Calculated properties

AuAlSn₂ in P-3m1, #164 by DFT (r2SCAN) (remark: doubtful: it includes the strain energy of another functional's geometry) => E_form -0.05 eV per atom
Nb₂AsP in Imm2, #44, uniaxial [010] strain of +3% by DFT (PBEsol) => average DOS within approximately ±0.2 eV of the Fermi level 0.172 states/eV per atom, strain energy 9.258 meV/atom, longitudinal stress in uniaxial tension (+) or compression (−) 6.220 GPa
ZrWSe₂Te₂ in P3m1, #156 by LDA (VWN) (remark: doubtful) => average DOS within approximately ±0.4 eV of the Fermi level 0.504 states/eV per atom
TaW₂ in I4/mmm, #139 by DFT (PBE) => V/N 16.7 A^3/atom
Sr2NbSnO6 in P4/mmm, at 6 GPa by DFT (PBE) => average DOS within approximately ±0.2 eV of the Fermi level 0.382 states/eV per atom
RuNiAl₂ in P4/mmm, #123, under +4.5% shear between [100] and [001] by DFT (PBE) => avg. NN distance rNN 2.518 Å, smallest first-neighbour distance of aluminum 2.513 Å, longest Al bond length in the first coordination shell 3.003 Å
Ni₃O₄ in Fd-3m, #227 by PET-OMAD-S (machine-learned potential) => incompressibility 221 GPa
Sn in P43212 by DFT (PBE) => V/N 31.7 A^3/atom; vs experimental value: Sn (I41/amd): volume = 27.05 Å³/atom (diffraction)
VS2 in Pnnm by DFT (PBEsol) => magnetic moment 0.29 μB/atom
epsilon-indium monoselenide, biaxially strained by -0.8% in the (0001) plane by PET-OMAD-S+D3(BJ) (machine-learned potential) => strain energy 0.921 meV/atom, avg. in-plane stress (+ = tension) -0.681 GPa
La₂RuAlO₆ in P4/mmm, #123, at 12 GPa by rev-vdW-DF2 => calculated band gap 0.00 eV
SnHfSSe3 in Pm by r2SCAN+D3(BJ) => average Hf-site bond length (6 nearest neighbors) 2.640 Å
Ta₆FeNi in Pm-3, #200 by SevenNet-l3i5 (machine-learned potential) => V/N 16.8 A^3/atom
ZrGa2-type TiAl₂, biaxially strained by -1.2% in the (001) plane by DFT (PBE) => V/N 15.7 A^3/atom; vs experimental value: unstrained TiAl2 (Cmmm): volume = 16.09 Å³/atom (diffraction)
Al₃B₃N₅As in P3m1, #156, in the Al₃B₃N₅P lattice by hybrid DFT (HSE06) (remark: doubtful: the cells may differ in a second way, such as a distortion that only some of them made, so their differences needn't come from the stated change) => calculated band gap 0.00 eV
SnSSe in P6₃mc, #186, biaxially strained by -0.75% in the (0001) plane by PBE+D3 => wavenumber of the lowest-lying optical phonon at the Brillouin zone centre (negative if imaginary) 22.79 cm⁻¹
Cd₄S₃Se in R3m, #160, biaxially strained by +2% in the (0001) plane by PET-OMat-S+D3(BJ) (machine-learned potential) => strain energy 5.819 meV/atom, avg. in-plane stress (+ = tension) 1.756 GPa
Cd₃Pr in R-3m, #166, biaxially strained by +1% in the (0001) plane by DFT (PBE) => a-axis length 5.261 Å, unit cell dimension c 12.68 Å, calculated density 7.839 g cm⁻³, avg. NN distance rNN 3.159 Å, smallest first-neighbour distance of cadmium 3.149 Å, longest Cd bond length in the first coordination shell 3.222 Å
WMoIrPt in Pmm2, #25, uniaxial [001] strain of +1% by DFT (r2SCAN) => calculated band gap 0.00 eV
HfSSe, ultrathin sheet by DFT (LDA) => a-axis length 3.619 Å, unit-cell parameter b 6.254 Å, avg. NN distance rNN 2.542 Å, distance between the outermost atomic planes 3.188 Å, smallest first-neighbour distance of selenium 2.631 Å, longest Se bond length in the first coordination shell 2.647 Å
Ru3Ir2Co in P-3m1, +1.5% uniaxial strain along [0001] by DFT (PBEsol) => magnetic moment 0.22 μB/atom
vacancy-ordered double perovskite Cs2SnCl6 in Fm-3m, +0.75% biaxial strain in the (001) plane by HSE06@PBE => calculated band gap 4.03 eV; vs experimental value: unstrained Cs2SnCl6 (vacancy-ordered double perovskite, Fm-3m): band gap = 3.9 eV
alpha-LiAlO2 in R-3m, +1.6% uniaxial strain along [1-100] by vdW-DF-C09 => wavenumber of the lowest-lying optical phonon at the Brillouin zone centre (negative if imaginary) 236.6 cm⁻¹
Cr4ZnSiC2 in P-6m2 by DFT (PBEsol) => a-axis length 2.823 Å, unit cell dimension c 12.19 Å, calculated density 6.429 g cm⁻³, avg. NN distance rNN 2.095 Å, smallest first-neighbour distance of carbon 1.921 Å, longest C bond length in the first coordination shell 1.972 Å
Pt₃NiGe₂Si₂ in Pm, #6 by SevenNet-0 (machine-learned potential) => Voigt–Reuss–Hill shear modulus 25.37 GPa, modulus of elasticity (Hill average) 71.90 GPa
AlB₃N₄ in Imm2, #44, at 3 GPa by rev-vdW-DF2 => V/N 9.3 A^3/atom
Mn₂NCl in P3m1, #156, non-spin-polarized by revTPSS => average DOS within approximately ±0.2 eV of the Fermi level 0.839 states/eV per atom, ⟨vF⟩ 1.044 10⁵ m/s
In₂AsSb in P-4m2, #115, in the In₂PSb lattice by vdW-DF-cx (remark: without LO-TO splitting) => ω_max(Γ) 217 cm⁻¹
rock-salt tin(II) selenide by DFT (r2SCAN) => Voigt–Reuss–Hill shear modulus 32.23 GPa, modulus of elasticity (Hill average) 80.49 GPa, C11 136.3 GPa, C12 11.90 GPa, C44 20.08 GPa, Poisson's ratio νH in the Hill approximation 0.249; vs experimental value: SnSe (α, Pnma): shear modulus = 16 GPa, Young's modulus = 39 GPa, Poisson's ratio = 0.22
SnSe₂O₆ in Pa-3, #205, +1.5% strain along the [001] axis, no transverse cell relaxation by DFT (PBEsol) => calculated minimum vertical band gap 2.878 eV
MoRu₂Ir₂Al₄ in P3m1, #156, uniaxial [0001] strain of -1.5% by DFT (PBEsol) => V/N 16.6 A^3/atom
In3GaAl2N6 in Cm by PET-OMAD-S (machine-learned potential) => V/N 13.0 A^3/atom